Computed values

| Crystal | Space group | Theory | Remark | Formation energy per atom [eV/atom] | lab value |
|---|---|---|---|---|---|
| Sr2P | Pnnm | BLYP | - | -0.96 | - |
| tetragonal Al3Cd5 | P4/mmm | PET-OMat-S (machine-learned potential) | - | 0.14 | - |
| Ca3Pt2Au | P4/mmm | HSE06 | - | -0.86 | - |
| HgZn7S4Se4 | P3m1 | LDA | doubtful: it includes the strain energy of another functional's geometry | -0.67 | - |
| cubic TlLiC | F-43m | SCAN | - | 0.74 | - |
| cubic AlPtRhMn | F-43m | MACE-MPA-0 (machine-learned potential) | - | -0.73 | - |
| tetragonal Au2BrI | P4_2cm | r²SCAN+D3(BJ) | - | -0.24 | - |
| cubic AuNi4Lu | F-43m | r²SCAN | - | -0.38 | - |
| Au3Al | P4/mmm | PET-MAD-S 1.6 (machine-learned potential) | - | -0.16 | - |
| tetragonal Al5NP4 | I-4 | SCAN | doubtful: it includes the strain energy of another functional's geometry | -0.84 | - |
| orthorhombic BAl2PAs2 | Immm | HSE06 | - | 0.25 | - |
| tetragonal WAg2Te4 | I-42m | HSE06 | doubtful: it includes the strain energy of another functional's geometry | -0.02 | - |
| hexagonal LuScO3 | P-6m2 | SevenNet-l3i5 (machine-learned potential) | - | -3.42 | - |
| Sn4S5Se3 | P3m1 | LDA | - | -0.45 | - |
| monoclinic InAl3S4Se2 | Cm | LDA | - | -0.92 | - |
| tetragonal CuRbO | I4/mmm | r²SCAN | - | -1.06 | - |
| cubic IrTaSi | F-43m | PET-MAD-S 1.6 (machine-learned potential) | - | -0.80 | - |
| Pb2Zn2S3Te | R3m | LAK | doubtful: it includes the strain energy of another functional's geometry | -0.68 | - |
| tetragonal RhCrHf2 | P4/mmm | PET-OMat-S (machine-learned potential) | - | -0.44 | - |
| CoSiO3 | Pmma | LDA | doubtful: it includes the strain energy of another functional's geometry | -2.03 | - |
| K6Au4BrCl | I4/mmm | r²SCAN | - | -0.90 | - |
| tetragonal CdAg2Se4 | I4_1/a | LDA | - | -0.04 | - |
| monoclinic diiron boride (Fe2B) | C2/m | HSE06 | - | -0.13 | Fe2B (I4/mcm): formation enthalpy -66.9 kJ/mol (at 298 K) |
| monoclinic Y6CN2O3 | C2/m | SevenNet-0 (machine-learned potential) | - | -2.18 | - |
| orthorhombic Pb3SiGe4 | Amm2 | HSE06 | doubtful: it includes the strain energy of another functional's geometry | 0.29 | - |
| triclinic Ga5InN4As2 | P1 | HSE06 | - | -0.21 | - |
| orthorhombic AgNiC4N4 | Cmcm | BEEF-vdW | doubtful: it relaxed to a cell whose proportions differ from the given one's by over 8% | 0.47 | - |
| K2PdF3Br | Amm2 | RPA@r²SCAN | doubtful: it includes the strain energy of another functional's geometry | -2.09 | - |
| rhombohedral Cu3Ca2Sb | R-3m | TM | - | -0.22 | - |
| orthorhombic Sn2Cu3Rh6Si | Immm | PBEsol | - | -0.43 | - |
| tetragonal ZrCu4S4 | I-42m | LDA | - | -0.70 | - |
| orthorhombic Bi2OSe2 | Cmc2_1 | mBEEF | - | -0.58 | - |